Calculated properties

Compound  Space group  Case  Theory  Remark  Result  observed
Nb11W  Immm  -1.5% uniaxial strain along [010]  r²SCAN  -  calculated band gap 0.00 eV  -
MgSbTe2Br  C2/m  -  DSH  -  calculated band gap 1.92 eV  -
Al2Si2O7  P21/c  -  r²SCAN  -  calculated density 3.226 g cm⁻³; average nearest-neighbor distance 1.643 Å; a-axis length 4.738 Å; lattice parameter b 9.296 Å; cell length c 5.343 Å; β angle of the conventional unit cell 103.7 degrees  Al2Si2O7 (metakaolinite): density 2.6 g/cm³ (298 K)
W3Mo2  Fmmm, No. 69  -  MS2  -  mean atomic volume 15.7 Å^3/atom  -
SrO2  C2/c, No. 15  +0.75% shear strain between [010] and [001]  HSE  doubtful: the differences between the cells may be largely numerical noise or rounding  CBM effective mass 0.91 m_0  -
In4GaP4Bi  R3m  -  r²SCAN  -  calculated density 5.331 g cm⁻³; average nearest-neighbor distance 2.532 Å; a-axis length 4.234 Å; cell length c 51.87 Å; average of the 4 shortest interatomic distances from the P site 2.562 Å  -
GeBi2Se4  R-3m  -  PET-OMat-S (machine-learned potential)  -  modulus of rigidity (Hill average) 10.89 GPa; modulus of elasticity (Hill average) 29.78 GPa; c11 64.85 GPa; c12 33.43 GPa; c13 28.98 GPa; c33 38.41 GPa  -
FrCu3S2  P-3m1  -  r²SCAN  -  heat of formation -0.61 eV atom⁻¹  -
Y5Mn3Sb8  R-3m, No. 166  -  MACE-MPA-0 (machine-learned potential)  -  c44 33.01 GPa; ν_VRH 0.274; longitudinal sound speed in the polycrystalline material 3.567 km/s; aggregate shear-wave velocity VS 1.990 km/s; Debye temperature (elastic) 218.7 K  -
Na3SbTe4  C2/m, No. 12  on the lattice of Ag3SbTe4  r²SCAN  -  average nearest-neighbor distance 2.924 Å; average of the 6 shortest interatomic distances from the Na site 3.009 Å  -
Pd3In2  P-3m1, No. 164  -  HSE  -  calculated band gap 0.00 eV  -
BeCdHgSe3  P3m1  -  r²SCAN  -  calculated density 6.169 g cm⁻³; average nearest-neighbor distance 2.442 Å; a-axis length 4.106 Å; cell length c 10.30 Å; average first-shell bond length around the Se site 2.514 Å  -
TiAl7  Fm-3m  +2% biaxial strain in the (001) plane  GGA-PBEsol  -  density of states N(E) averaged over approximately EF ± 0.2 eV 0.655 states/eV per atom; E_strain 5.748 meV per atom; mean in-plane normal stress in the tension-positive convention 2.772 GPa  -
MgSc2HfO  P4/mmm, No. 123  -  r²SCAN  -  calculated density 5.779 g cm⁻³; average nearest-neighbor distance 2.407 Å; a-axis length 4.488 Å  -
FeCo3Ni  P21/m, No. 11  -  HSE  -  magnetic moment per atom 1.90 Bohr magnetons per atom  -
CoPd5  P-6m2  +1.6% biaxial strain in the (0001) plane  MVS  -  magnetic moment per atom 0.65 Bohr magnetons per atom  -
SrMgSi  Pnma, No. 62  -1% uniaxial strain along [100]  HSE  -  mean atomic volume 25.1 Å^3/atom  -
Pd4Ag5  C2/m, No. 12  +1.5% biaxial strain in the (001) plane  PET-MAD-S 1.6 (machine-learned potential)  -  E_strain 3.087 meV per atom; mean in-plane normal stress in the tension-positive convention 1.898 GPa  -
Tl3ClBr2  P-3m1, No. 164  -  HSE  -  calculated band gap 3.06 eV  -
Hf4PtGa  I422, No. 97  -  PET-OMAD-S (machine-learned potential)  -  bulk modulus K 130 GPa  -
C26H8Br2F14N2O4  P-1, No. 2  at 1 GPa  HSE06+D3  -  maximum first-shell Br–neighbour separation r_max 1.880 Å; relative volume change -6.588 %  -
SrPbCr2O8  I-4m2, No. 119  -  PET-OMAD-S (machine-learned potential)  -  minimum optical phonon frequency ω_min at the Γ point (imaginary modes negative) 43.30 cm^-1  -
Cu4ZrSnSe6  Cm, No. 8  -  MACE-MPA-0 (machine-learned potential)  -  modulus of rigidity (Hill average) 12.22 GPa; modulus of elasticity (Hill average) 33.94 GPa; ν_VRH 0.389; longitudinal sound speed in the polycrystalline material 3.517 km/s; aggregate shear-wave velocity VS 1.499 km/s; Debye temperature (elastic) 175.2 K  -
MnTe  F-43m, No. 216  -  r²SCAN  -  calculated band gap 0.70 eV  MnTe (zincblende, F-43m): band gap 3.2 eV (film, metastable, MBE-grown)
SiCl3  R-3, No. 148  -1.6% biaxial strain in the (0001) plane  rev-vdW-DF2  doubtful  mh* (harmonic average over directions) 2.395 m_0  -
Na3TaF8  C2/c, No. 15  at 8 GPa  LMBJ  -  calculated smallest direct gap 7.947 eV  -
S  Cmcm, No. 63  -  r2SCAN+D3(BJ)  -  mean atomic volume 23.7 Å^3/atom  S (Fddd): volume 26.15 Å³/atom (293 K, diffraction)
Mg3ZnAl2P2N8  P1  -  AM05  doubtful: it includes the strain energy of another functional's geometry  heat of formation -1.08 eV atom⁻¹  -
CoNiAgCu  Pmm2, No. 25  -  HSE12s  -  calculated band gap 0.00 eV  -
Ti2NbMo5  I4/mmm  -  optB88-vdW  -  density of states N(E) averaged over approximately EF ± 0.4 eV 0.988 states/eV per atom  -
Pd5SnGe  P4/mmm, No. 123  -  PET-OMAD-S (machine-learned potential)  -  mean atomic volume 15.8 Å^3/atom  -
C4Cl6  C2/m  at 3 GPa  HSE06+D3  doubtful: two programs disagree under rVV10  CBM effective mass 1.10 m_0  -